First-principles data

ordered Cd0.4Zn0.6S (R3m, #160), (11-20) surface, t_film = 3.9 Å by DFT (PBEsol) -> average nearest-neighbor distance 2.282 Å, z_max − z_min of the slab's atomic positions 2.516 Å, minimum atomic pair distance r_min 2.235 Å
InGaAlP3 (P3m1), (11-20) surface, 4.0 Å film by HSE06@PBE -> calculated bandgap energy 2.69 eV
GaAlIn6Te8 (Amm2, #38) by PBE0 (remark: doubtful: it includes the strain energy of another functional's geometry) -> excess enthalpy over a mechanical mixture of Cmcm In3GaTe4 and Cmcm In3AlTe4 0.079 meV/atom
Y2Ga4ScAlN8 (P3m1) by PET-MAD-S 1.6 (machine-learned potential) (remark: doubtful: the cell and its end members may not have kept one structure) -> excess enthalpy over a mechanical mixture of P3m1 YGa2AlN4 and P3m1 YGa2ScN4 6.541 meV/atom
Au4Pd (C2/m, #12), (001) surface, t_film = 6.0 Å by PET-OMat-S (machine-learned potential) -> E_surf 0.88 J m⁻²
CdPd5As (P4/mmm, #123), neutral Pd on the As site (PdAs), 28-atom supercell, referenced to the pure elements by DFT (PBEsol) -> E_form 3.60 eV
NiMo3 (Pm-3m, #221), (111) surface, t_film = 6.6 Å by DFT (PBEsol) -> DOS near EF (about ±0.2 eV) 1.304 states/eV per atom
NiAs-type SnIr, (11-20) surface, t_film = 4.0 Å by DFT (PBEsol) (remark: doubtful: it includes the strain energy of another functional's geometry) -> E_surf 1.61 J m⁻²
MgZnO2 (R-3m), (11-20) surface, 4.6 Å film by DFT (PBE) -> electron affinity (EA) 4.15 eV
Mo2WTa2 (Fmmm, #69), (010) surface, t_film = 6.9 Å by DFT (PBEsol) -> DOS near EF (about ±0.2 eV) 0.969 states/eV per atom
InCr2 (I4/mmm, #139), (110) surface, t_film = 10.6 Å by DFT (PBEsol) -> E_surf 1.66 J m⁻²
Sn3ZrTe8 (R-3m, #166), As substitutional on Te (AsTe) (next to 3 Sn), 6.25% As doping by DFT (PBEsol) -> DOS near EF (about ±0.4 eV) 0.583 states/eV per atom
PtInAl (I-4m2), neutral Pt-on-In antisite, under +3.6% of biaxial strain in the (001) plane, 24-atom cell, from the pure elements by MACE-MPA-0 (machine-learned potential) -> E_form 0.55 eV
vacancy-ordered double perovskite WRb2Cl6 (Fm-3m, #225), neutral vacant W site (VW), 36-atom supercell, referenced to the pure elements by DFT (PBE) (remark: doubtful: it includes the strain energy of another functional's geometry) -> E_form 2.86 eV
SnHf2SiO8 (I-4m2, #119), Bi substitutional on Hf (BiHf) (4-fold site), substitution level 1/4 by B3LYP -> calculated highest occupied to lowest unoccupied eigenvalue gap 0.000 eV
B2 nickel monoaluminide, (110) surface, t_film = 4.1 Å by DFT (PBE) -> vacuum work function 4.77 eV; vs lab value: work function = 4.81 eV (CsCl structure (B2), (110) face, photoemission low-energy cutoff)
Ga2Te2S (Cc) by PET-OMAD-S (machine-learned potential) -> formation energy -0.38 eV/atom
ordered Sr0.5Ca0.5F2 (R-3m, #166), In substitutional on Ca (InCa), -1.5% (0001) biaxial strain ({111} of the parent cubic lattice), 1 out of 4 replaced by r2SCAN meta-GGA -> total spin moment per cell 1 μ_B, maximum atom-resolved spin moment 0.519 μ_B
CuLiO2 (C2/m, #12), (100) surface, t_film = 12.5 Å by DFT (PBEsol) -> ionization energy 6.04 eV
MoH (P42/mmc, #131), F substitutional on H (FH), 12.5% F doping by DFT (PBE) -> DOS near EF (about ±0.4 eV) 0.487 states/eV per atom
Al3NPSb (Cm, #8), neutral interstitial P (P_i), 36-atom supercell, referenced to the pure elements by r2SCAN meta-GGA -> E_form 1.36 eV
PtRu5 (Pmmn, #59), (010) surface, t_film = 19.3 Å by r2SCAN meta-GGA -> DOS near EF (about ±0.2 eV) 1.033 states/eV per atom
AuAgO (Cmme, #67), neutral Au on the Ag site (AuAg), 24 atoms per supercell by HSE03 -> calculated largest eigenvalue gap in the neighborhood of the Fermi level 1.373 eV, calculated highest occupied to lowest unoccupied eigenvalue gap 1.373 eV
Fe2P-type Pt2Ge (P-62m, #189) by DFT (PBEsol) -> lattice parameter a 6.764 Å, cell length c 3.456 Å, crystal density 16.84 g cm⁻³, average nearest-neighbor distance 2.486 Å, minimum atomic pair distance r_min 2.435 Å; vs lab value: a = 6.68, c = 3.53 Å (Fe2P type)
Ge2Si (C2/m, #12), (100) surface, 5.9 Å film with H-terminated surfaces by DFT (PBE) -> ionization energy 4.54 eV
GaIn2P2As (P3m1), Zn substituting for Ga, 1 in 4 by DFT-LDA -> lattice parameter a 4.054 Å, cell length c 9.988 Å, ⟨d⟩ from the doped site to its 4 NNs 2.407 Å, relative change in mean atomic volume -0.427 %
silicon-I, (111) surface, 12.6 Å film with H-terminated surfaces by DFT (PBE) -> film thickness t between the outermost non-hydrogen atom centers 10.19 Å, shortest distance between non-H atoms 2.358 Å
ScAlN2 (P3m1), (11-20) surface, 5.0 Å film by DFT (PBEsol) -> E_surf 1.71 J m⁻²
Mo3SeS5 (Cm, #8), two-dimensional structure, 1L nanosheet by SCAN -> calculated bandgap energy 1.82 eV
In4AsP3 (P-43m) by r2SCANh (remark: doubtful: it includes the strain energy of another functional's geometry) -> excess enthalpy over a mechanical mixture of F-43m InP and F-43m InAs 4.126 meV/atom
Cu3In2AlO6 (C2/m) by SevenNet-0 (machine-learned potential) -> cell volume per atom 12.8 Å³ per atom
BiSb3PO4Cl (Cm, #8) by DFT (PBE) -> CBM effective mass 0.32 m_e